1. Ag-La-Y-Al compound AgLaYAl in F-43m, same cell size and shape as MgLaYAl: HSE06 hybrid DFT calculated band gap 0.00 eV
2. Ge2SSeTe2 in P3m1: HSE06+D3(BJ) calculated band gap 0.00 eV
3. Ba2RhNbO6 (barium rhodium niobium oxide) in Fm-3m: TASK calculated band gap 1.31 eV
4. CuCNSe in R3m, same cell size and shape as CuCNS: HSE06 hybrid DFT calculated band gap 2.81 eV
5. HfZrNbN2 (hafnium zirconium niobium nitride) in R3m: HSEsol calculated band gap 0.00 eV
6. Ti3Ge (titanium germanide) in I4/mmm: BEEF-vdW calculated band gap 0.00 eV
7. SnWMoS6 in Cm: DD-PBE0 calculated band gap 0.70 eV
8. PtTeBr2 in P21/m: rev-vdW-DF2 calculated band gap 0.71 eV
9. Mg-Rh-Au compound Mg4RhAu in P4/mmm: AM05 calculated band gap 0.00 eV
10. Mg-Au-Zn compound Mg2Au3Zn3 in Amm2: HSE06 hybrid DFT calculated band gap 0.00 eV
11. Lu2Te3 (lutetium telluride) in P21/m: DFT (PBEsol) calculated band gap 0.50 eV
12. K2TiCl6 in P-3m1: RS-DDH calculated band gap 4.56 eV
13. ScAlN2 (scandium aluminum nitride) in Pmc21, uniaxial [010] strain of +1.5%, laterally clamped: DFT-LDA calculated band gap 1.57 eV
14. Tl2Ga2S3Te in P3m1, at 2 GPa: r2SCAN meta-GGA calculated band gap 0.33 eV
15. NiRhF6 (nickel rhodium fluoride) in R-3, (0001) plane strained biaxially by +2.4%: DFT (PBEsol) calculated band gap 0.00 eV
16. rutile WO2: HSE06 hybrid DFT calculated band gap 0.00 eV
17. Mn2CoSn in F-43m: DFT-LDA calculated band gap 0.00 eV
18. paramontroseite VO2 in Pnma, +2% biaxial strain in the (001) plane, other dimensions held: optPBE-vdW calculated band gap 0.00 eV; vs measured: unstrained VO2 (P21/c): optical gap 0.6 eV (threshold of d-d transitions, optical absorption)
19. SrAl2Te4 (strontium aluminum telluride) in I422, (001) plane strained biaxially by -2.25%: HSE06 hybrid DFT calculated band gap 2.17 eV
20. AlBAs2 in R3m, at 5 GPa: DFT-LDA calculated band gap 0.35 eV
21. Sr-Hf-Ir-Al compound SrHfIr2Al in I-4m2: r2SCAN meta-GGA calculated band gap 0.00 eV
22. Mg4SeO3 in Pm-3m: DD-r2SCANH calculated band gap 5.83 eV
23. Cd2HgMgSe4 (cadmium mercury magnesium selenide) in Pmm2: DFT (PBEsol) calculated band gap 0.46 eV
24. Pb5ZnS6 (lead zinc sulfide) in P-3m1, same cell size and shape as Pb5CdS6: HSE06 hybrid DFT calculated band gap 0.84 eV
25. Y-Co-Ni-Pd compound Y6Co4NiPd in I4/mmm, under uniaxial strain of -2.4% in the [100] direction: HISS calculated band gap 0.00 eV
26. Cu10SnGe (copper tin germanide) in C2/m: HISS calculated band gap 0.00 eV
27. CaRuO4F in C2/m: HSE06 hybrid DFT (remark: doubtful) calculated band gap 1.34 eV
28. Ir2CuZn in P4mm, +0.75% uniaxial strain along [100]: DFT (PBEsol) calculated band gap 0.00 eV
29. PtPbSeTe in Pmn21: SCAN+rVV10 calculated band gap 0.00 eV
30. alpha-N in Pa-3, at 3 GPa: HSE06+D3 calculated band gap 8.97 eV; vs measured: N2 (Pa-3): optical gap 8.5 eV (film, 6 K, VUV absorption)
31. KNa2BN2 in I4/mmm: HSE06 hybrid DFT calculated band gap 3.06 eV
32. Z-phase TaCrN in P4/nmm: DFT (PBEsol) calculated band gap 0.00 eV